{"compound": "Mg2RuSi2", "space_group": "C2/m", "method": "r²SCAN", "formation energy per atom [eV per atom]": -0.37}
{"compound": "Ca5 F22 Zr3", "space_group": "#18", "method": "r²SCAN", "formation energy per atom [eV per atom]": -4.18}
{"compound": "Ba2 Mo3 O10", "space_group": "#12", "method": "r2SCANh", "formation energy per atom [eV per atom]": -2.51}
{"compound": "LiInP2O7", "space_group": "P21", "method": "HSE06", "formation energy per atom [eV per atom]": -2.28}
{"compound": "Mo1 Ti3 V1", "space_group": "#160", "method": "r²SCAN", "formation energy per atom [eV per atom]": -0.05}
{"compound": "Ho6 Np1 O12", "space_group": "#148", "method": "r²SCAN", "formation energy per atom [eV per atom]": -3.84}
{"compound": "aluminum arsenite", "space_group": "#148", "method": "PBE0", "formation energy per atom [eV per atom]": -2.20}
{"compound": "O6 Ru2 Y1", "space_group": "#162", "method": "r²SCAN", "formation energy per atom [eV per atom]": -1.89}
{"compound": "Al1 Mg3 Sc4", "space_group": "#123", "method": "r²SCAN", "formation energy per atom [eV per atom]": -0.15}
{"compound": "Na4SiO4", "space_group": "P-1", "expt.": "formation enthalpy = -490.3 kcal/mol (single crystal, 298 K)", "method": "HSE06", "formation energy per atom [eV per atom]": -2.14}
{"compound": "Ge2 Te3", "space_group": "#12", "method": "r2SCAN+rVV10", "formation energy per atom [eV per atom]": 0.00}
{"compound": "MnScO3", "space_group": "P21/c", "method": "r²SCAN", "formation energy per atom [eV per atom]": -2.94}
{"compound": "Ga3 Ru4 Sc1", "space_group": "#47", "method": "r²SCAN", "formation energy per atom [eV per atom]": -0.43}
{"compound": "Hf1 Ir2 Mg1", "space_group": "#225", "method": "r²SCAN", "formation energy per atom [eV per atom]": -0.91}
{"compound": "Pd1 Tm1 Zn1", "space_group": "#189", "method": "r²SCAN", "formation energy per atom [eV per atom]": -0.80}
{"compound": "Ga3 Ge1 Zr4", "space_group": "#25", "method": "r²SCAN", "formation energy per atom [eV per atom]": -0.79}
{"compound": "La2CoC", "space_group": "Immm", "method": "r²SCAN", "formation energy per atom [eV per atom]": -0.18}
{"compound": "Hg5Te4Se", "space_group": "R3m", "method": "r2SCAN+rVV10", "formation energy per atom [eV per atom]": -0.17}
{"compound": "kyawthuite (BiSbO4)", "space_group": "C2/c", "method": "HSE06+D3", "formation energy per atom [eV per atom]": -1.43}
{"compound": "lanthanum heptatantalate", "space_group": "#188", "method": "r2SCANh", "formation energy per atom [eV per atom]": -3.23}
{"compound": "Sb1 Sn5 Te4", "space_group": "#139", "method": "r2SCAN+rVV10", "formation energy per atom [eV per atom]": -0.21}
{"compound": "S2 Sc3 Se1", "space_group": "#164", "method": "r²SCAN", "formation energy per atom [eV per atom]": -2.01}
{"compound": "Ca1 Mn4 O8", "space_group": "#14", "method": "r2SCAN+U", "formation energy per atom [eV per atom]": -2.21}
{"compound": "CdUO4", "space_group": "R-3m", "method": "HSE06", "formation energy per atom [eV per atom]": -2.54}
{"compound": "barium monosilicide", "space_group": "#63", "expt.": "formation enthalpy = -100.2 kJ/mol (powder, Knudsen effusion vapour pressures)", "method": "optB86b-vdW", "formation energy per atom [eV per atom]": -0.51}
{"compound": "Cd2 Cu1 In1 S4", "space_group": "#121", "method": "r2SCAN+rVV10", "formation energy per atom [eV per atom]": -0.70}
{"compound": "Ga2 Sb2 Te5", "space_group": "#164", "method": "r2SCAN+rVV10", "formation energy per atom [eV per atom]": -0.14}
{"compound": "yttrium oxyselenide", "space_group": "#139", "method": "r2SCAN+rVV10", "formation energy per atom [eV per atom]": -3.42}
{"compound": "Ba4 Hf3 O12 Ti1", "space_group": "#38", "method": "HSE06", "formation energy per atom [eV per atom]": -3.40}
{"compound": "Cs1 F6 Ga3 O6 Se2", "space_group": "#186", "method": "r2SCAN+rVV10", "formation energy per atom [eV per atom]": -2.17}
{"compound": "C3 Ho10 Pb4", "space_group": "#139", "method": "r²SCAN", "formation energy per atom [eV per atom]": -0.74}
{"compound": "Ca2 Li3 O6 Sb1", "space_group": "#70", "method": "r²SCAN", "formation energy per atom [eV per atom]": -2.39}